[LDA] CuZnP in F-43m: theoretical band-gap energy = 0.00 eV
[HSE] hexagonal Li3P, under biaxial strain of +1.5% in the (11-20) plane, other dimensions fixed: theoretical band-gap energy = 1.31 eV
[HSE] wurtzite CdTe: theoretical band-gap energy = 1.59 eV [experiment: CdTe (wurtzite, P63mc): band gap 1.53 eV (nanostructure, micro-photoluminescence)]
[optB86b-vdW] ThCr2Si2-type As2BaNi2: theoretical band-gap energy = 0.00 eV [experiment: band gap 0 eV (metallic, no gap)]
[HSE06@PBE] β-F2Pb: theoretical band-gap energy = 5.66 eV [experiment: band gap 5.0 eV (cubic)]
[GGA-PBE] zincblende GaP, +0.8% (001) biaxial strain: theoretical band-gap energy = 1.43 eV [experiment: unstrained GaP (F-43m): band gap 2.26 eV (300 K)]
[LDA] BaHg in R-3m, no. 166: theoretical band-gap energy = 0.00 eV [experiment: BaHg (CsCl type, Pm-3m): band gap 0 eV (a metal, no gap)]
[LDA] B2NP in P-4m2, no. 115, -1.5% (001) biaxial strain: theoretical band-gap energy = 1.08 eV
[GGA-PBEsol] ordered Hf0.5Zr0.5C in R-3m, no. 166: theoretical band-gap energy = 0.00 eV
[GGA-PBEsol] AlSb in I4_1/amd, no. 141: theoretical band-gap energy = 0.00 eV [experiment: AlSb (cubic, F-43m): band gap 1.62 eV (298 K)]
[GGA-PBE] LaZn in R-3m: theoretical band-gap energy = 0.00 eV [experiment: LaZn (B2, Pm-3m): band gap 0 eV (a metal, no gap)]
[GW (G₀W₀@PBE)] C2SiTi in P-4m2, no. 115, under biaxial strain of -3% in the (110) plane, other dimensions fixed: theoretical band-gap energy = 0.71 eV
[PW91] HfZr2CN2 in P-3m1: theoretical band-gap energy = 0.00 eV
[LDA] TaW in P4/nmm, no. 129: theoretical band-gap energy = 0.00 eV
[GW (G₀W₀@PBE)] ordered Sc0.5Ga0.5N in P3m1, no. 156: theoretical band-gap energy = 3.09 eV
[GGA-PBE] cubic AlP, pressure: 4.5 GPa: theoretical band-gap energy = 1.53 eV [experiment: AlP (zinc blende, F-43m) at ambient pressure: band gap 2.43 eV (298 K)]
[GW (G₀W₀@PBE)] fluorite CdF2 in Fm-3m, +0.75% biaxial strain in the (001) plane: theoretical band-gap energy = 5.41 eV [experiment: unstrained CdF2 (Fm-3m): band gap 8.0 eV (approximate)]
[GGA-PBEsol] ordered Mo0.5W0.5C in P-3m1, no. 164: theoretical band-gap energy = 0.00 eV [experiment: Mo0.5W0.5C (hexagonal, P-6m2): band gap 0 eV (a metal, no gap)]
[WC] AlCu2Ti in P4mm, no. 99: theoretical band-gap energy = 0.00 eV
[PW91] OZn in F-43m, no. 216, under biaxial strain of +1.5% in the (001) plane, other dimensions fixed: theoretical band-gap energy = 0.66 eV [experiment: unstrained OZn (zinc blende, F-43m): band gap 3.27 eV]
[optB88-vdW] vacancy-ordered double perovskite Cl6Cs2Pt in Fm-3m, no. 225: theoretical band-gap energy = 1.92 eV [experiment: optical gap 2.16 eV (powder)]
[HSE] wurtzite SZn: theoretical band-gap energy = 3.56 eV [experiment: band gap 3.91 eV (2H, 2 K, gap at Gamma)]
[vdW-DF2] Ni2Pt3 in P-3m1, no. 164, at the lattice parameters of Al3Ni2: theoretical band-gap energy = 0.00 eV
[GGA-PBEsol] fluorite-type PtGa2 in Fm-3m, +2% biaxial strain in the (110) plane, other dimensions held: theoretical band-gap energy = 0.00 eV [experiment: unstrained PtGa2 (CaF2 type, Fm-3m): band gap 0 eV (a metal, no gap)]
[r²SCAN] wurtzite ZnTe in P63mc: theoretical band-gap energy = 1.90 eV [experiment: ZnTe (P63mc): band gap 2.3 eV (nanostructure, micro-photoluminescence of single nanowires at room temperature)]
[HSE06@PBE] Al2GaP2Sb in P3m1, no. 156, +2% [0001] uniaxial strain: theoretical band-gap energy = 0.69 eV
[PBEsol+D3(BJ)] As2CaMg2 in P-3m1, no. 164, -0.75% (0001) biaxial strain: theoretical band-gap energy = 1.22 eV
[PW91] rocksalt BaS, +1% (001) biaxial strain: theoretical band-gap energy = 2.22 eV [experiment: unstrained BaS (NaCl type, Fm-3m): band gap 3.81 eV (single crystal, 2 K, indirect, X conduction band to Gamma valence band)]
[GGA-PBEsol] CGeMo2 in P6_3/mmc, no. 194: theoretical band-gap energy = 0.00 eV
[HSE] ordered AlSb0.75P0.25 in P-43m, no. 215: theoretical band-gap energy = 1.45 eV
[HSE06@PBE] hexagonal La2O3 in P-3m1, no. 164, pressure: 8 GPa: theoretical band-gap energy = 5.63 eV [experiment: La2O3 (P-3m1) at ambient pressure: band gap 6.0 eV]
[SCAN] vacancy-ordered double perovskite Cl6PtRb2: theoretical band-gap energy = 2.26 eV